Simulation summary

## UO in Fm3̄m, #225
r2SCAN+U results
volume: 16 Å³/atom
measured: volume = 14.89 Å³/atom (diffraction)

## orthorhombic PbCsBr₃ in Pnma, #62
LAK results
remark: it relaxed far from the starting structure
volume: 41 Å³/atom
measured: volume = 39.83 Å³/atom (diffraction)

## ZrCuCsS₃ in Cmcm, #63
vdW-DF-cx results
volume: 23 Å³/atom

## cubic BaF₂
r2SCANh results
bulk modulus: 62 GPa
measured: bulk modulus = 57 GPa (cubic, 293 K, polycrystal average from single-crystal data)

## defect chalcopyrite Ga₂ZnSe₄, geometry optimized with r2SCAN
LAK results
computed band gap: 2.4 eV
measured: band gap = 2.2 eV (defect chalcopyrite, 298 K, approximate)

## MnCoNiLi₃O₆ in C2, #5
r2SCANh results
formation energy: -1.9 eV/atom

## AuHf₂ in I4/mmm, #139
AM05 results
volume: 20 Å³/atom
measured: volume = 20.19 Å³/atom (diffraction)

## La₃Si₂ in P4/mbm, #127
DFT (PBE) results
volume: 28 Å³/atom

## YBCO-124 (Ba2YCu4O8)
revPBE+D3 results
lattice constant a: 3.890 Å
lattice constant b: 27.102 Å
lattice constant c: 3.834 Å
measured: a = 3.869, b = 27.201, c = 3.839 Å (diffraction, on the paper's own axes)

## BaMgF4 in Cmc21
r2SCAN meta-GGA results
formation energy: -4.0 eV/atom

## ilmenite TiNiO₃ in R3̄, #148
optB86b-vdW results
formation energy: -2.2 eV/atom
measured: formation enthalpy = -1202 kJ/mol (298 K, Kubaschewski's thermochemical tables)

## antifluorite Na₂S in Fm3̄m, #225
DFT (PBEsol) results
bulk modulus: 29 GPa
measured: bulk modulus = 49.4 GPa (antifluorite)

## orthorhombic ZnSb
r2SCAN+rVV10, corrected for spin-orbit coupling results
computed least direct gap: 0.68 eV

## CsOH in Cmc2₁, #36
HSE06 hybrid DFT results
lattice constant a: 4.406 Å
lattice constant b: 11.723 Å
lattice constant c: 4.496 Å

## orthorhombic InLiS₂, geometry optimized with r2SCAN
r2SCAN with independent particles and HSE06's gap, where absorption reaches 1 per μm results
computed optical gap: 3.34 eV
measured: band gap = 3.72 eV (orthorhombic wurtzite-type (beta-NaFeO2 type), single crystal, 80 K, optical absorption edge)

## B1 CaTe
OFR2 results
isotropic shear modulus: 26.8 GPa
isotropic Young's modulus: 66.2 GPa
isotropic Poisson's ratio: 0.236
elastic constant C11: 96.1 GPa
elastic constant C12: 14.5 GPa
elastic constant C13: 14.5 GPa

## hcp Ho in P6₃/mmc, #194
MS2 results
isotropic shear modulus: 29.0 GPa
isotropic Young's modulus: 71.4 GPa
isotropic Poisson's ratio: 0.230
elastic constant C11: 79.1 GPa
elastic constant C12: 21.2 GPa
elastic constant C13: 26.5 GPa
measured: shear modulus = 26.7 GPa (low reliability), Young's modulus = 67.1 GPa (hexagonal, 298 K), Poisson's ratio = 0.231 (298 K), C11 = 76.12 GPa (α, hcp, single crystal, 300 K, adiabatic), C12 = 25.6 GPa (hexagonal, single crystal, 298 K), C13 = 21 GPa (single crystal)

## columbite-(Mn) (Nb₂MnO₆)
RPBE results
volume: 12 Å³/atom
measured: volume = 11.73 Å³/atom (diffraction)

## CaGeO₃ perovskite in Pnma, #62
revTPSS results
elastic constant C33: 317 GPa
elastic constant C44: 121 GPa
elastic constant C66: 136 GPa

## CsSmCdSe3 in Cmcm
AM05 results
formation energy: -1.4 eV/atom

## Ta3N5 in Cmcm
HSE06 hybrid DFT results
formation energy: -1.1 eV/atom
measured: formation enthalpy = -1.101 eV/atom (powder, high-temperature oxide melt drop solution calorimetry)

## zinc-blende CdS in F-43m
r2SCAN0 results
volume: 25 Å³/atom
measured: volume = 24.81 Å³/atom (diffraction)

## Ga₃Ce₃Ge₂O₁₀S₃ in P6̄2c, #190
r2SCAN meta-GGA results
magnetic moment: 0.1 μB/atom

## HgCl in I4/mmm
r2SCAN meta-GGA results
formation energy: -0.7 eV/atom
measured: formation enthalpy = -265.22 kJ/mol for Hg2Cl2 (298 K)

## 3C-SiC in F-43m
DFT (PBEsol) results
bulk modulus: 222 GPa
measured: bulk modulus = 225 GPa (cubic)

## Al₂ZnO₄ spinel in Fd3̄m, #227
DFT (PBE) results
formation energy: -2.6 eV/atom
measured: formation enthalpy = -2071 kJ/mol (298 K)

## thiospinel Cr₂ZnS₄
rev-vdW-DF2 results
spin moment of Cr: 2.60 μB

## Tl2TeBr6 in P4/mnc, on the r2SCAN+rVV10 structure
G₀W₀@r2SCAN results
computed least direct gap: 3.50 eV
measured: optical gap = 2.06 eV (optical)

## Sr-åkermanite (MgSr₂Si₂O₇) in P4̄2₁m, #113
revPBE results
formation energy: -2.8 eV/atom
measured: formation enthalpy = -921.74 kcal/mol (298 K)

## rock-salt LaP in Fm3̄m, #225, structure relaxed with r2SCAN+rVV10
TASK results
computed band gap: 0.6 eV

## Cr₂HgS₄ in Fd3̄m, #227
r2SCAN+D3 results
remark: D3 may have made this false; the highest polar mode's
TO phonon at Γ: 367 cm⁻¹

## NbN in Fm3̄m, #225
BLYP results
bulk modulus: 279 GPa
measured: bulk modulus = 348 GPa